Calculated properties

[PET-OMAD-S (machine-learned potential)] GaB2N2P [I-4m2]: energy of formation = -0.39 eV/atom
[HSE06] InAl3PSb3 [R3m]: calculated band gap = 1.00 eV
[r2SCAN+D3(BJ)] CsKLi2Te2 [P4mm]: highest zone-centre vibration of the computed cell = 337.8 cm⁻¹
[PBEsol] SnGe3S2Se2 [R3m]: elastic constant C44 = 41.48 GPa, Poisson's ratio (Hill average) = 0.235, longitudinal speed of sound in a polycrystal = 4.129 km/s, transverse speed of sound in a polycrystal = 2.429 km/s, elastic Debye temperature = 287.4 K
[r2SCAN] CaGa3Ge [Cm]: density of states within about 0.2 eV of the Fermi level = 0.244 states/eV per atom, Drude plasma energy (mean over directions) = 4.644 eV, resistivity times mean free path, ρλ (mean over directions) = 21.87 10⁻¹⁶ Ω m²
[PBEsol] Fr5HF4 [I4/m]: energy of formation = -2.06 eV/atom
[rev-vdW-DF2] magnesium metasilicate ilmenite: volume = 8.9 Å³/atom; vs experimental value: volume 8.75 Å³/atom (diffraction)
[MACE-MPA-0+D3(BJ) (machine-learned potential)] silver aluminium telluride (AgAlTe2) [P3m1]: volume = 26.3 Å³/atom; vs experimental value: AgAlTe2 (I-42d): volume 29.31 Å³/atom (diffraction)
[vdW-DF2] IrRu [Pm-3m]: net moment = 0.80 μB/atom
[HISS+SOC] HfZrCSb [P6_3mc]: density of states within about 0.2 eV of the Fermi level = 0.379 states/eV per atom
[PBEsol] PtAgCu2 [P4mm] (remark: doubtful): lattice constant c = 6.946 Å
[SG4] rutile GeO2 [P42/mnm], +1% uniaxial strain along [001]: energy relative to the unstrained cell = 1.130 meV/atom, uniaxial stress, positive in tension = 3.982 GPa
[r2SCAN] In2Au4SbBi [Fmmm] (remark: doubtful: it includes the strain energy of another functional's geometry): energy of formation = -0.11 eV/atom
[PET-MAD-S 1.6 (machine-learned potential)] Y3Sc2InN6 [P2/m]: volume = 13.4 Å³/atom
[r2SCAN] YAgSe2 [Pmm2]: lattice constant a = 4.205 Å, lattice constant b = 5.455 Å, lattice constant c = 4.145 Å, density = 6.197 g/cm³, mean distance to the nearest neighbour = 2.748 Å; vs experimental value: YAgSe2 (orthorhombic, AgErSe2 type, P212121): density 5.79 g/cm³ (X-ray density)
[r2SCAN+rVV10] Ge2IBr3 [P-3m1]: volume = 30.9 Å³/atom
[M06-SX] MoIn2SbO8 [Cmmm] (remark: not the ground state): net moment = 0.08 μB/atom
[r2SCAN+D3(BJ)] In2SSeTe [P2_1/m]: density = 5.771 g/cm³, mean distance to the nearest neighbour = 2.633 Å, lattice constant a = 6.961 Å, lattice constant b = 4.042 Å, lattice constant c = 9.927 Å, β of the conventional cell = 105.2 °
[HSE06] KYIn2I5Cl [P1]: calculated band gap = 3.49 eV
[PBEsol] In2CO [I-42d]: elastic constant C33 = 166.3 GPa, elastic constant C44 = 62.72 GPa, Poisson's ratio (Hill average) = 0.341
[SevenNet-0 (machine-learned potential)] Be2Zn3CdTe6 [P1]: volume = 28.1 Å³/atom
[SOGGA] Li5PS [P4/mmm] (remark: without LO-TO splitting): top optical phonon = 490 cm-1
[r2SCAN] Ta4W2Ti3 [P-3m1], on the lattice of Ta4W2Mo3: mean distance to the nearest neighbour = 2.743 Å, mean distance from the Ti site to its first shell of neighbours = 2.930 Å
[mBEEF] beta-barium fluorozirconate, +3% biaxial strain in the (001) plane: energy relative to the unstrained cell = 9.055 meV/atom, mean in-plane stress, positive in tension = 3.375 GPa
[PBEsol+D4] RbNaTeBr6 [P312]: volume = 36.2 Å³/atom
[GW (G₀W₀@r2SCAN)] Sc2AlN3 [I4/mmm]: calculated smallest direct gap = 1.554 eV
[PBEsol+SOC] Ru2Cu [P-6m2], on the lattice of Ru2Rh: net moment = 0.09 μB/atom
[r2SCAN+D3(BJ)-ATM] beryllium peroxide (BeO2) [Pa-3], +1% biaxial strain in the (001) plane (remark: without LO-TO splitting): top optical phonon = 963 cm-1
[mBEEF] Zr3HfN4 [Pmm2] (remark: doubtful: it includes the strain energy of another functional's geometry): energy of formation = -1.81 eV/atom
[PBEsol] Hf3Fe2Ni [P4/mmm], +3% uniaxial strain along [100], other dimensions held (remark: doubtful): energy relative to the unstrained cell = 12.24 meV/atom
[r2SCAN] Ag2Ga2S3Te [C2], +3% biaxial strain in the (001) plane, other dimensions held (remark: without LO-TO splitting): top optical phonon = 311 cm-1
[PBEsol] MgSnSeO6 [P312]: shear modulus (Hill average) = 58.82 GPa, Young's modulus (Hill average) = 152.0 GPa, elastic constant C11 = 280.0 GPa, elastic constant C12 = 130.5 GPa, elastic constant C13 = 50.17 GPa